Compound  Space group  System  Theory  Remark  Result  lab value
tetragonal zirconium(IV) oxide  -  (101) surface, 11.8 Å film  PBEsol  -  electron affinity 3.2 eV  ZrO2 (phase not stated): electron affinity = 2.4 eV
orthorhombic dinickel silicide  -  (100) surface, 5.0 Å film  r2SCAN  -  work function 4.9 eV  Ni2Si (Pnma): work function = 4.9 eV
Sn2S3Se  No. 12  As incorporated on the S sublattice (site 2 of 3), 8.33% As  PBE+D3  doubtful  net spin moment of the cell 0.111 μB; largest spin moment on one atom 0.055 μB  -
trigonal dilithium hexafluorozirconate  -  (10-10) surface, 12.9 Å film  LAK  -  calculated band gap 7.5 eV  -
cubic aluminum monophosphide  -  -  rSCAN  -  volume 20 Å³ per atom  -
Ti2N2O  No. 36  (010) surface, 6.1 Å film  MACE-MPA-0 (machine-learned potential)  -  surface energy 1.2 J/m²  -
ferroelectric lithium metaniobate  No. 161  (11-20) surface, 7.8 Å film  HSE06@PBE  -  calculated smallest direct gap 4.918 eV  bulk LiNbO3 (R3c): smallest direct gap = 4.12 eV (optical absorption)
AlGaInAs3  No. 156  -  revPBE+D3(BJ)  doubtful: it includes the strain energy of another functional's geometry  energy of formation -0.2 eV per atom  -
FeCuOSe  No. 156  -  HSE06  not the ground state  largest spin moment on one atom 3.608 μB  -
AlSc4N5  No. 12  (100) surface, 18.2 Å film  PBEsol  doubtful: it includes the strain energy of another functional's geometry  surface energy 3.5 J/m²  -
NiAl3  Cmmm  Cd substituting for Al (next to 10 Al and 2 Ni), 1 in 24  PBEsol  -  density of states within about 0.4 eV of the Fermi level 0.432 states/eV per atom  -
CoRh  No. 187  (11-20) surface, 6.6 Å film  RPBE  -  work function 4.3 eV  -